Simulation summary

Sn2Pd [Fm-3m, #225] / r2SCAN meta-GGA / mass per unit volume 8.36 g/cm³ / formation energy with respect to competing phases -4 meV per atom / cohesive energy 3.85 eV per atom / DOS at the Fermi level 0.35 per eV per atom
RhCeGe [Pnma, #62] / r2SCAN meta-GGA / volume per atom 19.5 Å³ per atom; vs experiment: volume 19.69 Å³/atom (diffraction)
Heusler SnHfCo2, pair: Hf Sn / PET-OMATPES, in a cluster expansion on structures that the potential relaxed and DFT didn't (remark: or higher) / order–disorder transition temperature from an MLIP-based cluster expansion 4000 K / complete disordering temperature (MLIP-based cluster expansion) 4000 K
TiC on 2.2 nm HfO2 and 0.5 nm SiO2, oxygen plane with 1 C and 2 N / our DFT code (PBE) / gate-source threshold voltage 0.0445 V / log₁₀ Jg -3.36 A/cm² / channel charge Qch/q 11.5 10¹²/cm² / effective work function 4.24 eV / interfacial work of separation 7.87 J/m²
insoluble anhydrite (calcium sulfate) / r2SCAN meta-GGA / formation enthalpy -2.39 eV per atom; vs experiment: formation enthalpy -1432.7 kJ/mol (298 K)
MgRhZn2 [I4/mmm] / r2SCAN meta-GGA / formation enthalpy -0.40 eV per atom
Ti3As2S6 [R-3m] / r²SCAN+rVV10 / formation enthalpy -1.23 eV per atom
Li3PdCu2P2 [P-3m1] / a learned potential, on a structure that the potential relaxed and DFT didn't / volume after relaxation with a machine-learning interatomic potential instead of DFT 13.51 Å³ per atom / formation energy from a machine-learning potential on its own relaxed structure without DFT relaxation -0.488 eV per atom / ΔE_MLIP vs. competing phases (MLIP-relaxed, not DFT-relaxed) 76 meV per atom
CaNiN (calcium nickel nitride) [P4_2/mmc, #131] / r²SCAN+rVV10 / formation enthalpy -0.79 eV per atom
GdSeBr [Pmmn, #59] / r²SCAN+rVV10 / maximum on-site magnetic moment 6.98 μ_B / volume magnetization μ0M 0.00 T / FM stabilisation energy against the most favourable competing order -4 meV per magnetic atom
CuGaSe2, doped with 10^17.9 cm⁻³ Be, grown at 900 °C with anion share 1 and copper share 1 and 10^−2 bar of hydrogen, annealed at 400 °C / VASP (PBEsol) / compensating charge density (log10 of the value in cm⁻³) 19.82 / supersaturation Δμ -0.708 eV
CAN-type AlPO4 at 370 K and 3 bar / PBE-D3(BJ) / energy relative to quartz 10.4 kJ/mol per T
BaAlSi [P4/nmm], (001) surface / DFT (PBE) / surface energy σ 0.21 J/m²
3R-niobium diselenide / optB86b-vdW / volume per atom 21.9 Å³ per atom; vs experiment: volume 21.62 Å³/atom (diffraction)
H/OH-functionalized (111) diamond (H:OH = 2:1, ε = +1.2%) / our DFT code (LDA) / ΔE_graft 0.259 eV per site / ionization energy 4.18 eV
Sr [Fm-3m], no spin / r2SCAN meta-GGA / formation enthalpy 0.01 eV per atom